r2SCAN+rVV10 run on monoclinic Pb₂S₆Tl₂U in C2/m, No. 12 finished: volume = 28.9 Å³ per atom
DFT-r2SCAN run on Ag5Au4In in C2/m finished: volume = 17.8 Å³ per atom
DFT-r2SCAN run on orthorhombic AlLaNi₄ in Cmmm, No. 65 finished: volume = 14.6 Å³ per atom
DFT-r2SCAN run on tetragonal Ag₂GaGeSr in I4mm, No. 107 finished: volume = 21.6 Å³ per atom
r2SCAN+U run on tetragonal CuF₆Mg₂ in P4₂/mnm, No. 136 finished: volume = 10.9 Å³ per atom
DFT-r2SCAN run on hexagonal B₂CaPt₈Sr in P6/mmm, No. 191 finished: volume = 16.4 Å³ per atom
DFT-r2SCAN run on tetragonal Ir₂Sn₂Sr in I4/mmm, No. 139 finished: volume = 22.3 Å³ per atom
DFT-r2SCAN run on tetragonal Au₅Cu₂In in I4/mmm, No. 139 finished: volume = 16.6 Å³ per atom
r2SCAN+rVV10 run on monoclinic Br₄Cs in P2₁/c, No. 14 finished: volume = 36.0 Å³ per atom
DFT-r2SCAN run on orthorhombic FeGa₄Sr in Pmma, No. 51 finished: volume = 19.1 Å³ per atom
r2SCAN+rVV10 run on hexagonal TaTe₂ in P6₃/mmc, No. 194 finished: volume = 27.2 Å³ per atom [lab value: TaTe2 (C2/m): volume = 26.32 Å³/atom (diffraction)]
r2SCAN+U+rVV10 run on monoclinic Br₆MoRbTl₂ in P2₁/c, No. 14 finished: volume = 33.5 Å³ per atom
r2SCAN+rVV10 run on monoclinic AtBr₂Pb in C2/m, No. 12 finished: volume = 40.9 Å³ per atom
DFT-r2SCAN run on orthorhombic CrHS₂ in Pnma, No. 62 finished: volume = 15.2 Å³ per atom
DFT-r2SCAN run on rhombohedral Ho₃Li₄S₈Tm in R3̄m, No. 166 finished: volume = 20.0 Å³ per atom
DFT-r2SCAN run on TlCuMnS2 in I-4m2 finished: volume = 20.6 Å³ per atom
DFT-r2SCAN run on orthorhombic GaNdNi in Pnma, No. 62 finished: volume = 18.9 Å³ per atom
DFT-r2SCAN run on hexagonal Hf₆PSi₂ in P6̄2m, No. 189 finished: volume = 18.4 Å³ per atom
r2SCAN+rVV10 run on monoclinic ClH₂I in Cm, No. 8 finished: volume = 23.9 Å³ per atom
DFT-r2SCAN run on Mg2MnSc2S6 in C2/m finished: volume = 19.4 Å³ per atom
r2SCAN+rVV10 run on orthorhombic FHg₂Rb in Cmcm, No. 63 finished: volume = 27.7 Å³ per atom
DFT-r2SCAN run on RbCu4S3 in P4/mmm finished: volume = 17.9 Å³ per atom
DFT-r2SCAN run on WNi14Al in P4/mmm finished: volume = 10.9 Å³ per atom
DFT-r2SCAN run on orthorhombic In₃Nb₁₂Ni in Pmmm, No. 47 finished: volume = 18.1 Å³ per atom